Computed values

Crystal  Symmetry  System  Method  Remark  Calculated direct band gap [eV]  experiment
w-AlN(10-10) slab  -  13.5 Å film  DFT-PBE  -  2.858  bulk AlN (P63mc): band gap = 6.02 eV (298 K, direct)
BN  F-43m  -  DFT (r2SCAN)  -  9.495  BN (hexagonal (layered), P63/mmc): smallest direct gap = 6.42 eV (film, 300 K, photocurrent excitation spectroscopy)
Cd5S2Se2Te  #44  -  GLLB-SC  -  1.066  -
gamma-TeO2  #19  -  HSE06@PBE  -  4.370  TeO2 (alpha-TeO2 (paratellurite), P41212): smallest direct gap = 3.79 eV (powder, diffuse reflectance spectroscopy)
In5P2As3(11-20) slab  #160  4.3 Å film  DFT-PBE  -  1.650  In5P2As3 (alloy, F-43m): band gap = 0.79 eV (film, 77 K, photoluminescence)
HfMoO5(010) slab  #8  3.8 Å film  HSE06@PBE  doubtful: the cells may differ in a second way, such as a distortion that only some of them made, so their differences needn't come from the stated change  4.543  -
SiO2  -  (110) thin film, about 12 Å thick, with S for the outermost O  HSE06@PBE  -  4.381  -
Ba3GaN3(0001) slab  #176  5.7 Å film  PBE0@PBE  -  2.444  -
Ag2InGaSe4  I-4  (100) surface, 12.0 Å film  DFT-PBEsol  -  0.628  bulk AgGa0.5In0.5Se2 (alloy, I-42d): band gap = 1.4 eV (optical transmission edge)
MgSnAs2(11-20) slab  #160  6.4 Å film  DFT-PBE  doubtful: the gap is so narrow that the bands may be crossed or inverted  0.134  -
rock-salt NaBr  Fm-3m  -  HSE06@PBE  -  5.168  band gap = 7.7 eV (single crystal)
orthorhombic GeS  -  freestanding sheet, 4 layers  DFT (LDA)  -  1.250  bulk GeS (Pnma): smallest direct gap = 1.59 eV (single crystal, 295 K, photoreflectance)